At the DFT (LDA) level, a freestanding sheet of WVSe4 (biaxial in-plane strain ε = +2%) shows a DOS within ~0.2 eV of EF of 0.640 states/eV per atom and a largest local spin magnetic moment μ_spin of 0.000 μB.
At the PBE+D3(BJ) level, ordered Mg0.5Cd0.5Te (P-4m2) shows a computed direct band gap of 1.564 eV.
At the DFT-PBE level, CuNi4Co3 (P4mm) ([100] axis strained uniaxially by -1%) shows a net magnetic moment μ of 0.92 μB/atom.
According to DFT-r2SCAN, AgCoSi2 (Pmc21) (-1% biaxial strain parallel to (100)) has a DOS within ~0.2 eV of EF of 0.341 states/eV per atom.
At the HSE06@PBE level, rhombohedral Al4C3 shows a computed direct band gap of 3.005 eV.
At the DFT-PBEsol level, Mo6C5 (C2/m) ([100] axis strained uniaxially by +1%) shows a volume per atom of 11.1 Å³/atom.
At the DFT-PBE level, CsCl-type AgLi shows a formation energy per atom of -0.23 eV atom⁻¹.
According to SevenNet-0 (machine-learned potential), TiMgO3 (C2/c) has a formation energy per atom of -2.94 eV atom⁻¹. In the lab, TiMgO3 (R-3) shows a formation enthalpy of -1572.6 kJ/mol, or -3.2597 eV/atom (298.15 K, solution calorimetry).
At the DFT-PBE level, Ti4Hf3N7 (R-3m) (+1.6% biaxial strain parallel to (0001)) shows a volume per atom of 10.7 Å³/atom.
According to DFT-PBE, a sheet of ZnCl2 has a cell parameter a of 3.597 Å, a ⟨dNN⟩ of 2.489 Å, a vertical distance between the top and bottom atoms of 2.743 Å, a distance from zinc to the closest atom in its first coordination shell of 2.489 Å and a first-shell Zn bond distance (max.) of 2.489 Å.
At the rev-vdW-DF2 level, PtPdSe4 (P21/c) (+2% biaxial strain in the (001) plane) shows a first-shell Se bond distance (max.) of 2.510 Å and a perpendicular strain ε⊥ along the (001) normal of -7.096 %.
At the PBE+D3 level, Cd5Hg2S6Te (R3m) shows a polycrystalline shear modulus in the Voigt-Reuss-Hill approximation of 13.78 GPa, a VRH Young's modulus of 38.06 GPa, an elastic stiffness c11 of 77.68 GPa, an elastic stiffness c12 of 44.75 GPa, an elastic stiffness c13 of 38.15 GPa and an elastic stiffness c33 of 83.51 GPa.
At the DFT-r2SCAN level, SrCu2O3 (Cmmm) (at 4.5 GPa) shows a lowest q = 0 optical phonon frequency ν_opt (minus sign if imaginary) of 132.9 cm^-1.
At the PET-OMat-S (machine-learned potential) level, NbTa2P3 (P3m1) (remark: doubtful: it relaxed to a cell whose proportions differ from the given one's by over 8%) shows a volume per atom of 19.2 Å³/atom.
At the PET-MAD-S 1.6 (machine-learned potential) level, ordered In0.4Ga0.2Al0.4Sb (R3m) ([1-100] axis strained uniaxially by +0.5%) shows a volume per atom of 31.6 Å³/atom.
According to DFT-r2SCAN, VWC2 (Pmm2) (-4.5% biaxial strain in the (001) plane, other dimensions held) has a ⟨dNN⟩ of 2.077 Å, a distance from tungsten to the closest atom in its first coordination shell of 2.116 Å and a first-shell W bond distance (max.) of 2.129 Å.
At the DFT-PBEsol level, magnetite (Fe3O4) (Fd-3m) (+1.6% biaxial strain parallel to (001)) shows a volume per atom of 10.2 Å³/atom. Experiment gives unstrained Fe3O4 (Fd-3m) a volume of 10.56 Å³/atom (diffraction).
At the DFT-PBEsol level, TiNbCo4 (Pmma) shows a cell parameter a of 4.668 Å, a b of 4.666 Å, a length of lattice vector c of 6.602 Å, a density ρ of 8.695 g cm⁻³, a ⟨dNN⟩ of 2.454 Å and a distance from niobium to the closest atom in its first coordination shell of 2.712 Å.
According to PBEsol+D3, CdZn3O4 (P3m1) (remark: doubtful: the gap is so narrow that the bands may be crossed or inverted) has a computed direct band gap of 0.101 eV. As measured, CdZn3O4 (alloy, P63mc) has a band gap of 2.46 eV (film, near-band-edge luminescence).
At the PBE+D3(BJ) level, TaAsI (P-6m2) shows a volume per atom of 22.4 Å³/atom.
According to DFT-PBE, SnCoNa2O4 (C2/m) (remark: doubtful) has a harmonic mean of the directional hole effective masses of 5.601 m_0.
According to DFT-PBE, CuGe2Sn3O6 (P4mm) (remark: doubtful: it includes the strain energy of another functional's geometry) has a formation energy per atom of -1.03 eV atom⁻¹.
At the DFT-PBEsol level, ordered Mg0.5Cd0.5S (R-3m) (-0.75% biaxial strain parallel to (0001)) shows an average electron effective mass of 0.28 m_0.
At the DFT-PBE level, MnFe4Pd2Ni3 (P4mm) shows a volume per atom of 12.6 Å³/atom.